First-principles data

Q: What does rSCAN give for lonsdaleite (carbon) in P63/mmc (+1% (0001) biaxial strain)?
A: The volume per atom is 5.7 A^3/atom.
In experiments on unstrained C (P63/mmc), the volume is 5.66 Å³/atom (diffraction).

Task: estimate the PBE result for TiWO5 in I4mm (remark: doubtful).
Answer: reciprocal of the direction-averaged inverse hole effective mass 1.444 m0

Q: What does PET-OMAD-S (machine-learned potential) give for Ga2AlSbAs2 in I-4m2?
A: The elastic tensor component C44 is 43.73 GPa, the νH is 0.260, the Vickers hardness HV from an empirical formula is 5.013 GPa, the longitudinal acoustic velocity (polycrystalline average) is 4.559 km s⁻¹, the isotropic aggregate VS is 2.597 km s⁻¹ and the θD from the mean sound velocity is 295.4 K.

Q: What does PBE give for K2BiSbO6 in R3 (-4.5% (10-10) biaxial strain)?
A: The volume per atom is 16.0 A^3/atom.

Task: estimate the PBEsol result for Cs2IBr in P4/mmm.
Answer: volume per atom 42.1 A^3/atom

Task: estimate the PBE result for an ultrathin sheet of HgBr2 (mercuric bromide).
Answer: ionization potential (IP) 7.04 eV

Task: estimate the PBE result for HfWC2 in P4/mmm.
Answer: θD from the mean sound velocity 551.7 K

Task: estimate the PBE result for HfZrN2 in P-3m1 (P-3m1 configuration, 12% heteroatomic pairs).
Answer: mass per unit volume 10.38 g/cm3, ⟨dNN⟩ 2.278 Å, lattice parameter along the a axis 3.171 Å and length of lattice vector c 21.88 Å